{"formula": "MgCd₃SSe₃", "sg": "R3m, No. 160", "xc": "PBEsol", "B_0 [GPa]": 53}
{"formula": "Al₆C₃SeS₂", "case": "(10-10) film, ~10 Å slab cut parallel to the {11-20} planes of the hexagonal parent structure", "xc": "PBEsol", "ionisation energy [eV]": 4.83}
{"formula": "TaW₃S₈", "sg": "Pmm2, No. 25", "case": "neutral W-site vacancy (site 3 of 3), supercell size: 24 atoms, reference: pure elements", "xc": "r²SCAN+D3(BJ)", "formation energy [eV]": 6.55}
{"formula": "TiRuO₄", "sg": "I4₁md, No. 109", "case": "(110)-oriented surface, thickness t = 4.6 Å", "xc": "PW91", "remark": "doubtful: it includes the strain energy of another functional's geometry", "surface formation energy [J/m2]": 1.18}
{"formula": "PdPt₃Se₄S₄", "sg": "P1̄, No. 2", "xc": "PBEsol", "D_calc [g/cm3]": 7.445, "avg. NN distance r_NN [Å]": 2.303, "a-axis lattice constant [Å]": 5.515, "cell length b [Å]": 5.656, "c-axis lattice parameter [Å]": 8.130, "mean separation ⟨d⟩ between palladium and its 4 closest neighbors [Å]": 2.415}
{"formula": "W₂Mo₂S₅Se₃", "sg": "Cm, No. 8", "case": "sheet, 1 monolayer", "xc": "PBE", "calculated direct band gap [eV]": 1.685}
{"formula": "BaMgSi", "sg": "P4/nmm", "case": "(100) surface, 6.9 Å film", "xc": "r2SCAN", "remark": "doubtful: the gap is so narrow that the bands may be crossed or inverted", "calculated bandgap [eV]": 0.04}
{"formula": "YLuTaNbO₈", "sg": "P2, No. 3", "xc": "MACE-MPA-0 (machine-learned potential)", "volume per atom [Å³/atom]": 12.4}
{"formula": "FeCoNi", "sg": "C2/m, No. 12", "case": "(100)-oriented surface, thickness t = 17.8 Å", "xc": "LDA", "largest on-site spin moment [μ_B]": 1.689}
{"formula": "AgGaAsBr", "sg": "Cc, No. 9", "case": "(010)-oriented surface, thickness t = 12.5 Å", "xc": "WC", "calculated direct band gap [eV]": 0.784}
{"formula": "LiPtF₆", "sg": "R3̄, No. 148", "case": "neutral Li self-interstitial, 32-atom supercell", "xc": "PBEsol", "density of electronic states g(E) within roughly 0.4 eV on either side of the Fermi level [states/eV per atom]": 0.479}
{"formula": "Hf₈C₅", "sg": "R3̄m, No. 166", "case": "neutral C-site vacancy (site 1 of 3), C-rich limit, 26-atom supercell", "xc": "PBEsol", "formation energy [eV]": 3.30}
{"formula": "ZrMo₃Te₈", "sg": "Pm, No. 6", "case": "In incorporated on the Mo sublattice (site 2 of 3), 1 out of 6", "xc": "optB88-vdW", "remark": "doubtful: it includes the strain energy of another functional's geometry", "substitutional energy [eV]": 1.37}
{"formula": "NbWO4", "sg": "Cmmm", "case": "(100) surface, 10.5 Å film", "xc": "PET-MAD-S 1.6 (machine-learned potential)", "surface formation energy [J/m2]": 1.93}
{"formula": "BiF3", "sg": "Pnma", "case": "(010) surface, 10.8 Å film", "xc": "PBEsol", "avg. NN distance r_NN [Å]": 2.277, "film thickness (nucleus to nucleus) [Å]": 9.835, "shortest interatomic distance [Å]": 2.237}
{"formula": "YTlBr₄", "sg": "Cmmm, No. 65", "case": "(010)-oriented surface, thickness t = 5.2 Å", "xc": "PBEsol", "surface formation energy [J/m2]": 0.04}
{"formula": "La₂Sb", "sg": "I4/mmm, No. 139", "case": "(100)-oriented surface, thickness t = 4.7 Å", "xc": "PBEsol", "WF [eV]": 1.82}
{"formula": "BiSbSeTe₂", "sg": "P2₁/m, No. 11", "xc": "HSEsol", "calculated direct band gap [eV]": 0.446}
{"formula": "TaTiO₄", "sg": "Cmmm, No. 65", "case": "(010)-oriented surface, thickness t = 13.6 Å", "xc": "SevenNet-l3i5 (machine-learned potential)", "surface formation energy [J/m2]": 0.52}
{"formula": "Sb4Te5Se", "sg": "Cm", "case": "(010) surface, 8.5 Å film", "xc": "PBE+D3(BJ)", "remark": "doubtful: it includes the strain energy of another functional's geometry", "surface formation energy [J/m2]": 0.54}
{"formula": "Ga3AlN4", "sg": "P3m1", "case": "(11-20) surface, 4.8 Å film", "xc": "PBEsol", "calculated direct band gap [eV]": 1.371, "experiment": "Ga3AlN4 (alloy, P63mc): band gap 3.95 eV (film, 106 nm, 300 K, spectroscopic ellipsometry)"}
{"formula": "W₂MoSi₆", "sg": "C222, No. 21", "case": "neutral W-site vacancy, supercell size: 36 atoms, reference: pure elements", "xc": "PBE", "remark": "doubtful: it includes the strain energy of another functional's geometry", "formation energy [eV]": 2.17}
{"formula": "ZrNbN₂", "sg": "P6̄m2, No. 187", "case": "S incorporated on the N sublattice, 1 out of 18", "xc": "PBE", "a-axis lattice constant [Å]": 3.094, "c-axis lattice parameter [Å]": 5.634, "avg. dopant–NN distance (6 neighbors) [Å]": 2.410, "relative change in volume per atom [%]": 2.738}
{"formula": "In₂CO", "sg": "P6̄m2, No. 187", "case": "As incorporated on the C sublattice, 1 out of 8", "xc": "PBEsol", "density of electronic states g(E) within roughly 0.4 eV on either side of the Fermi level [states/eV per atom]": 0.071}